r²SCAN+rVV10 with HSE06 band edges run on P213 CoSi(110) on P-3m1 BaMg2Bi2(0001) (remark: this method failed a lab check: a barrier's change between two metals on one substrate) finished: EF − Ev at the interface = 0.04 eV
DFT (r2SCAN) run on Sc5CoIr4 (P4/mmm) finished: elastic modulus c33 = 242 GPa
r²SCAN+rVV10 run on tetragonal ZnGeP2(101) on a tetragonal CuGaS2(101) substrate, lattice match 2 (remark: this method missed its lab check) finished: valence band offset Ev(film) − Ev(substrate) = 0.06 eV, conduction band offset Ec(film) − Ec(substrate) = 0.17 eV
DFT (r2SCAN) run on IrRuYbSi2 (#119), Ir-193 Moessbauer spectrometry finished: nuclear quadrupole splitting of Ir = 2.19 mm/s, principal component of the electric field gradient at the iridium site = 14.2 ×10²¹ V/m², EFG asymmetry parameter η at the Ir site = 0.00
r²SCAN+rVV10 run on KAuCl2 (R-3m), 197Au Mössbauer spectrum finished: nuclear quadrupole splitting of Au = -4.07 mm/s, principal component of the electric field gradient at the gold site = -38.4 ×10²¹ V/m², EFG asymmetry parameter η at the Au site = 0.00
r²SCAN + SOC run on YAsOSe2 (P4/nmm), holes (remark: The undoped crystal's own electrons and holes change the coefficient by 10 μV/K or more up to 10¹⁸ per cm³ at 300 K, up to 10¹⁹ at 600 K and up to 10²⁰ at 900 K, and the second set's often at heavier doping and lower temperature too. Those values, of which some even have their sign reversed, hang on the gap, and on giving electrons and holes the same relaxation time. r2SCAN usually makes a gap too narrow) finished: S (600 K, doping 1e+18 cm⁻³) = -1 uV/K
r²SCAN+rVV10 with HSE06 band edges run on BiMgBaF (#129), F-on-Bi antisite (remark: further charges may be stable) finished: full width at half maximum of the emission band at 300 K for hole capture at charge 0 = 0.34 eV
r²SCAN + SOC run on Ag3InAl2Se6 (I-4) (remark: The undoped crystal's own electrons and holes change the coefficient by 10 μV/K or more up to 10¹⁸ per cm³ at 900 K, and the second set's often at heavier doping and lower temperature too. Those values hang on the gap, and on giving electrons and holes the same relaxation time. r2SCAN usually makes a gap too narrow. HSE06 gives these bands a gap of 1.75 eV) finished: undoped electrical conductivity over relaxation time along the a axis at 600 K = 3.3e-05 ×10¹⁸ per Ω m s, undoped electrical conductivity over relaxation time along the c axis at 600 K = 3.4e-05 ×10¹⁸ per Ω m s
DFT (r2SCAN) run on Rh4PtGa (Cmmm) finished: principal component of the electric field gradient at the platinum site = -9.01 ×10²¹ V/m², EFG asymmetry parameter η at the Pt site = 0.49
r²SCAN+rVV10 shifted to the HSE06 gap run on Tl2PdI2Cl4 (C2/m) finished: α_direct at λ = 589 nm = 6.1 per μm
DFT (r2SCAN) run on Pt2RuZr (#123) finished: Ru quadrupolar coupling magnitude = 38.8 MHz, highest Ru NQR frequency = 11.6 MHz, principal component of the electric field gradient at the platinum site = 5.96 ×10²¹ V/m², EFG asymmetry parameter η at the Pt site = 0.43
HSE06 + SOC run on GaCd2CuSe4 (#121), mobile holes (h⁺) finished: maximum S²σ/τ at 300 K = 7.7 ×10¹⁰ W/(m K² s), maximum S²σ/τ at 600 K = 27 ×10¹⁰ W/(m K² s), maximum S²σ/τ at 900 K = 48 ×10¹⁰ W/(m K² s)
DFT (r2SCAN) run on OsScH5 (#63) finished: principal component of the electric field gradient at the osmium site = 30.4 ×10²¹ V/m², EFG asymmetry parameter η at the Os site = 0.05, Os quadrupolar coupling magnitude = 632 MHz, highest Os NQR frequency = 316 MHz
r²SCAN with HSE06's shift run on amorphous InGeSbSe (atomic ratio In:Ge:Sb:Se = 9:8:12:71) finished: calculated Tauc-plot optical bandgap = 1.591 eV
DFT (r2SCAN) run on Zr6IrAu (I4/mmm), 197Au Mössbauer spectrum finished: nuclear quadrupole splitting of Au = -2.24 mm/s, principal component of the electric field gradient at the gold site = -21.2 ×10²¹ V/m², EFG asymmetry parameter η at the Au site = 0.00
r²SCAN + SOC run on AlBa2Te4 (#11), mobile holes (h⁺) (remark: The undoped crystal's own electrons and holes change the coefficient by 10 μV/K or more up to 10²⁰ per cm³ at 300 K, up to 10²¹ at 600 K and up to 10²¹ at 900 K, and the second set's often at heavier doping and lower temperature too. Those values, of which some even have their sign reversed, hang on the overlap, and on giving electrons and holes the same relaxation time. r2SCAN can close a real gap. HSE06 gives these bands no gap) finished: S (600 K, doping 1e+20 cm⁻³) = -1 uV/K, S (600 K, doping 1e+21 cm⁻³) = -4 uV/K
hybrid DFT (HSE06) run on Ga2CuAsS2 (#119), O on the As site finished: (1+/1−) defect level above the top of the valence band = 0.52 eV, (1+/1−) defect level below the bottom of the conduction band = 0.64 eV
DFT (r2SCAN) run on Ir5Ru2Cr (#42) finished: highest Ru NQR frequency = 2.78 MHz
G0W0@HSE06 run on BaV2O8Se (#62), single point on the r2SCAN geometry finished: calculated band-gap energy = 3.84 eV; vs measured: band gap 2.13 eV (powder, UV-vis diffuse reflectance)
hybrid DFT (HSE06) run on MgSrGe (#62), N on the Ge site finished: (1+/0) defect level above the top of the valence band = 0.17 eV, (1+/0) defect level below the bottom of the conduction band = 0.23 eV
r²SCAN with HSE06 band edges run on La2NBr2F (#72), vacancy on the Br sublattice, at the defect's most favorable μ limit finished: defect formation energy E^f for a mid-gap Fermi level = -0.78 eV
DFT (r2SCAN) run on Pt3Mg2Ba (#191) finished: principal component of the electric field gradient at the barium site = 0.71 ×10²¹ V/m², Ba quadrupolar coupling magnitude = 4.02 MHz, highest Ba NQR frequency = 2.01 MHz
r²SCAN+rVV10 shifted to the HSE06 gap run on Pu2ScBr6 (#12) finished: α_direct at λ = 589 nm = 21 per μm
DFT (r2SCAN) run on Tm/3C-SiC(001) Schottky contact finished: interfacial energy = 0.76 J/m^2